{"formula": "RbLiSiF6", "sg": "P312, no. 149", "xc": "GW (G0W0 from PBEsol)", "calculated energy band gap [eV]": 11.38}
{"formula": "PdRuF6", "sg": "P312", "xc": "HSE06", "calculated energy band gap [eV]": 0.00}
{"formula": "tetragonal AgGaS2", "xc": "PET-OMat-S (machine-learned potential)", "Voigt–Reuss–Hill shear modulus [GPa]": 20.31, "Hill Young's modulus EH [GPa]": 54.78, "elastic constant C11 [GPa]": 80.32, "elastic constant C12 [GPa]": 53.51, "elastic constant C13 [GPa]": 51.29, "elastic constant C33 [GPa]": 71.91, "lab value": "shear modulus 19 GPa, Young's modulus 52 GPa, C11 86.5 GPa (chalcopyrite), C12 58.4 GPa (tetragonal, single crystal, 298 K), C13 59.2 GPa (tetragonal, single crystal, 298 K), C33 75.8 GPa (chalcopyrite, Brillouin scattering)"}
{"formula": "HfTaSe4", "sg": "P-3m1, no. 164", "case": "+1.5% biaxial strain in the (0001) plane", "xc": "r2SCAN", "calculated energy band gap [eV]": 0.00}
{"formula": "Zr2AgNi3In2", "sg": "P-4m2, no. 115", "xc": "r2SCAN", "mean atomic volume [A^3/atom]": 16.4}
{"formula": "Zr2WSi2", "sg": "P4/mbm, no. 127", "case": "+2.4% biaxial strain in the (001) plane", "xc": "r2SCAN", "εzz (z normal to the (001) plane) [%]": -2.063}
{"formula": "GaInBi2", "sg": "Ama2", "xc": "PET-OMAD-S (machine-learned potential)", "remark": "without LO-TO splitting", "maximum zone-center phonon frequency (no LO-TO splitting) [cm-1]": 172}
{"formula": "SnGe3Si6", "sg": "I-4m2", "xc": "HSEsol", "calculated energy band gap [eV]": 0.79}
{"formula": "C7H6As2", "sg": "P2_1, no. 4", "case": "on the lattice of C7H6P2", "xc": "GW (G0W0 from PBEsol)", "calculated energy band gap [eV]": 3.36}
{"formula": "Ti8Mn3Ag", "sg": "P4/mmm, no. 123", "xc": "HSE12s", "DOS within ~0.4 eV of EF [states/eV per atom]": 0.706}
{"formula": "MoRu3Ni2", "sg": "Amm2, no. 38", "case": "+2% uniaxial strain along [100]", "xc": "PBEsol", "DOS within ~0.2 eV of EF [states/eV per atom]": 1.052, "energy relative to the unstrained structure [meV/atom]": 6.748, "tension-positive uniaxial stress [GPa]": 8.629}
{"formula": "α2-Ti3Al", "xc": "r2SCAN", "lattice parameter a [angstrom]": 5.746, "lattice parameter c [angstrom]": 4.631, "ρ [g/cc]": 4.278, "average nearest-neighbor distance ⟨dNN⟩ [angstrom]": 2.809, "minimum first-shell distance around Al [angstrom]": 2.825, "d_max from Al to its first coordination shell [angstrom]": 2.873, "lab value": "a = 5.8 Å (α2, D0_19), density 4.2 g/cm³"}
{"formula": "SrCaAg2AsP", "sg": "P-3m1", "case": "+3% biaxial strain in the (0001) plane, other dimensions held", "xc": "HSE06", "calculated energy band gap [eV]": 0.36}
{"formula": "Ba3ZrTi2O9", "sg": "Pmm2, no. 25", "case": "at 6 GPa", "xc": "rSCAN", "calculated energy band gap [eV]": 2.58}
{"formula": "GaNF", "sg": "C2/m, no. 12", "xc": "MVS", "remark": "doubtful", "hole effective mass (harmonic mean over directions) [m_0]": 2.380}
{"formula": "SrCu", "sg": "P6_3/mmc, no. 194", "xc": "PBEsol+D3(BJ)", "E_f [eV/atom]": 0.02}
{"formula": "SrPtF6", "sg": "Fm-3m, no. 225", "case": "+4.5% biaxial strain in the (001) plane, other dimensions held", "xc": "PBEsol", "remark": "doubtful", "hole effective mass (harmonic mean over directions) [m_0]": 7.132}
{"formula": "LaYRh2In4", "sg": "C2/m, no. 12", "xc": "r2SCAN", "lattice parameter a [angstrom]": 10.11, "b lattice parameter [angstrom]": 4.467, "lattice parameter c [angstrom]": 15.92, "ρ [g/cc]": 8.248, "average nearest-neighbor distance ⟨dNN⟩ [angstrom]": 2.758, "∠(a, c) of the conventional cell [degrees]": 90.00}
{"formula": "FeCo2Pd", "sg": "P3m1, no. 156", "xc": "PET-OMat-S (machine-learned potential)", "E_f [eV/atom]": 0.07}
{"formula": "MnFeS2", "sg": "P-4m2, no. 115", "xc": "HSEsol", "remark": "doubtful", "max. atomic spin moment ms [Bohr magnetons]": 3.880}
{"formula": "Nb3Pt", "sg": "Pm-3n, no. 223", "case": "on the lattice of Hf3Pt", "xc": "HSE06", "DOS within ~0.2 eV of EF [states/eV per atom]": 0.991}
{"formula": "Mg4SSe2Te", "sg": "C2, no. 5", "xc": "r2SCAN", "strong optical absorption onset E_onset at 10 μm⁻¹ [eV]": 4.320, "optical reflectance for 589 nm light [%]": 14.87, "index of refraction at 589 nm": 2.255, "589 nm extinction coefficient": 0.000, "index of refraction at 193 nm": 2.265, "193 nm extinction coefficient": 1.648}
{"formula": "Ag2ZnBr2I2", "sg": "P1, no. 1", "xc": "GFN1-xTB (tight binding)", "mean atomic volume [A^3/atom]": 33.8}
{"formula": "In5AlP4Bi2", "sg": "P3m1, no. 156", "xc": "PBEsol", "E_f [eV/atom]": -0.07}
{"formula": "Zr2B3", "sg": "Cmcm", "xc": "PET-OMAD-S (machine-learned potential)", "mean atomic volume [A^3/atom]": 11.3}
{"formula": "Au2GeSe3", "sg": "Cm", "xc": "PBEsol+D3(BJ)", "remark": "doubtful: it includes the strain energy of another functional's geometry", "E_f [eV/atom]": 0.08}
{"formula": "Sn3Si6C", "sg": "Imm2", "case": "+1% biaxial strain in the (001) plane, other dimensions held", "xc": "PBEsol", "energy relative to the unstrained structure [meV/atom]": 2.318, "mean in-plane stress σ∥ (positive = tensile) [GPa]": 1.752}
{"formula": "Ba2AlO4", "sg": "I4/mmm, no. 139", "xc": "SCAN+rVV10", "mean atomic volume [A^3/atom]": 14.4}
{"formula": "B2 IrGa", "xc": "r2SCAN", "E_f [eV/atom]": -0.45, "lab value": "formation enthalpy -86.6 kJ/mol (give or take 0.019, by direct synthesis calorimetry)"}
{"formula": "Hf2V3Os", "sg": "R-3m", "xc": "MACE-MPA-0 (machine-learned potential)", "elastic constant C44 [GPa]": 62.28, "Poisson's ratio νH in the Hill approximation": 0.352, "longitudinal wave velocity of the polycrystalline aggregate [km s⁻¹]": 4.568, "polycrystalline transverse sound velocity [km s⁻¹]": 2.184, "Debye temperature derived from elastic moduli [K]": 288.6}
{"formula": "SrSnO3", "sg": "P4/mbm, no. 127", "xc": "r2SCAN", "median energy of optical transitions [eV]": 9.596}
{"formula": "SnGe12Pb3", "sg": "Pm, no. 6", "xc": "PET-OMat-S (machine-learned potential)", "E_f [eV/atom]": 0.13}